1. Y₂Al₃B₃N₈ in Pm, No. 6, fixed In₂Al₃B₃N₈ cell: r2SCAN computed bandgap energy 1.71 eV
2. NbZr₃N₄ in Cmmm, No. 65, +2.25% shear, axes [001] and [100]: RPBE computed bandgap energy 0.00 eV
3. YNi5 in P6/mmm: r²SCAN+rVV10 computed bandgap energy 0.00 eV [lab value: band gap 0 eV (Haucke compound, a metal, no gap)]
4. CdHg3STe3 in Pmm2: r2SCAN computed bandgap energy 0.00 eV
5. ScGa₂AlO₆ in Cm, No. 8, under 10 GPa pressure: HSE06 computed bandgap energy 5.07 eV
6. RbZn₄As₃ in P4/mmm, No. 123: PBE0 computed bandgap energy 1.24 eV [lab value: band gap 0.58 eV (polycrystal, Arrhenius fit of intrinsic resistivity above 595 K)]
7. SnSi3C2Ge2 in Cm, +0.5% biaxial strain in the (010) plane: PBE computed bandgap energy 0.00 eV
8. Mg₃PCl₃ in Pm3̄m, No. 221: GW (G0W0 from PBE) computed bandgap energy 3.82 eV
9. Na2TiMoO6 in R3, +1.5% biaxial strain in the (0001) plane: HSEsol computed bandgap energy 3.30 eV
10. LiBaBi in P6̄2m, No. 189, uniaxial strain ε = +2% along [0001]: PBE computed bandgap energy 0.57 eV
11. Ga2TeS in Ima2: PBE (remark: doubtful: the gap is so narrow that the bands may be crossed or inverted) computed bandgap energy 0.09 eV
12. WMoSe4, sheet: HSE06@PBE computed bandgap energy 2.05 eV
13. BiGaO₃ in R3c, No. 161: HSE06@PBE computed bandgap energy 4.31 eV
14. Au₂PbS₃ in Cc, No. 9, uniaxial strain ε = -0.5% along [010]: HSE06@PBE computed bandgap energy 0.87 eV
15. GaAl2N3 in P3m1: GW (G0W0 from PBE) computed bandgap energy 4.23 eV [lab value: GaAl2N3 (alloy, P63mc): band gap 4.87 eV (film, optical transmittance and reflectance)]
16. CaLaCu₄Ge₄ in C2/m, No. 12: r2SCAN computed bandgap energy 0.00 eV